First-principles data

We ran PBEsol+SOC on ThPb (space group P4/mmm) and found that its calculated band gap is 0.00 eV. When Y3FeInS7 (space group P63) is calculated with PBEsol, the density is 4.579 g/cm³, the mean distance to the nearest neighbour is 2.449 Å, the lattice constant a is 9.427 Å, the lattice constant c is 6.237 Å and the mean distance from the Y site to its 7 nearest neighbours is 2.785 Å. Measurements on Li3VO4 (Pmn21) find a volume of 10.65 Å³/atom (diffraction). When Li3VO4 (lithium orthovanadate) (space group I-43m, No. 217) is calculated with PBEsol, the volume is 8.3 Å³/atom. We ran r2SCAN-L on Re2WS4Te2 (space group P3m1, No. 156) (remark: doubtful: it includes the strain energy of another functional's geometry) and found that its energy of formation is -0.22 eV/atom. We ran HSE06 on Pb2HgS2Cl2 (space group C2/m, No. 12) (+3% biaxial strain parallel to (001), zero out-of-plane strain) and found that its mean distance to the nearest neighbour is 2.632 Å, its shortest distance from Cl to its first shell of neighbours is 2.952 Å and its longest distance from Cl to its first shell of neighbours is 3.888 Å. We ran WC on LaY3Co2In2 (space group Cm, No. 8) (+2% biaxial strain parallel to (001), zero out-of-plane strain) and found that its density of states within about 0.2 eV of the Fermi level is 0.729 states/eV per atom. We ran HSEsol on Hf5Os4Co (space group P4/mmm, No. 123) and found that its density of states within about 0.2 eV of the Fermi level is 0.203 states/eV per atom. We ran rVV10 on ZrPtS4 (space group P2/m, No. 10) (-1% [001] uniaxial strain) and found that its hole mass (harmonic mean over directions) is 0.573 m_e, its energy relative to the unstrained cell is 0.545 meV/atom and its uniaxial stress, positive in tension is -0.830 GPa. When TiSiO4 (space group Cmmm) is calculated with rigid-ion Morse (force field), the volume is 9.4 Å³/atom. When ZrTi3Co2Ni2Ge4 (space group Pm, No. 6) is calculated with HSE06, the calculated band gap is 0.00 eV. When MgPdGa (space group I4mm, No. 107) is calculated with PET-OMat-S (machine-learned potential), the shear modulus (Hill average) is 35.67 GPa, the Young's modulus (Hill average) is 93.77 GPa, the elastic constant C11 is 112.1 GPa, the elastic constant C12 is 89.37 GPa, the elastic constant C13 is 63.06 GPa and the elastic constant C33 is 107.7 GPa. When Ga6Al2P5Sb3 (space group R3m, No. 160) (biaxial ε∥ = +1.6%, (11-20) plane) is calculated with r2SCAN, the strain normal to the (11-20) plane is -0.847 %. We ran r2SCAN on Sc2FeVO6 (space group R3) (remark: doubtful) and found that its density of states within about 0.2 eV of the Fermi level is 0.555 states/eV per atom. When NbRuO4 (space group Cmmm, No. 65) is calculated with LAK, the calculated band gap is 0.00 eV. When Fe6NiPtN2 (space group P4/mmm) (P4/mmm order with 33% unlike pairs) is calculated with HSE06, the net moment is 1.85 μB/atom. We ran PBEsol+DMFT on CsMnVF6 (space group P-31c, No. 163) and found that its largest lasting moment of a d shell in the paramagnet is 4.916 μB and its largest instantaneous moment of a d shell is 4.924 μB.